{"compound": "CoRh₅", "space_group": "Cmmm, orthorhombic", "method": "DFT-PBEsol", "net magnetic moment μ [μB per atom]": 0.31}
{"compound": "Fe₅GaGeMn", "space_group": "Amm2, orthorhombic", "system": "+1.5% uniaxial strain along [010]", "method": "DFT-PBEsol", "net magnetic moment μ [μB per atom]": 1.42}
{"compound": "CoRhSe₄Ti", "space_group": "Cm, monoclinic", "method": "DFT-HSE06", "net magnetic moment μ [μB per atom]": 0.29}
{"compound": "Se₈Ti₃V", "space_group": "P3̄m1, trigonal", "method": "rev-vdW-DF2", "net magnetic moment μ [μB per atom]": 0.08}
{"compound": "MgMnSi", "space_group": "P4/nmm, tetragonal", "method": "DFT-HSE06", "net magnetic moment μ [μB per atom]": 1.36}
{"compound": "Al₄MnPd₂", "space_group": "R3̄m, rhombohedral", "system": "spins alternating (0001) planes", "method": "HISS", "net magnetic moment μ [μB per atom]": 0.00}
{"compound": "PSeU", "space_group": "P4/nmm, tetragonal", "system": "+2.4% uniaxial strain along [001], other dimensions held", "experiment": "unstrained PSeU (I4/mmm): saturation moment per atom = 0.3433 μB (5 K, spontaneous moment from easy-axis magnetisation)", "method": "DFT-PBEsol", "net magnetic moment μ [μB per atom]": 0.71}
{"compound": "Cl₇FeTe", "space_group": "P1, triclinic", "method": "DFT (LDA)", "net magnetic moment μ [μB per atom]": 0.56}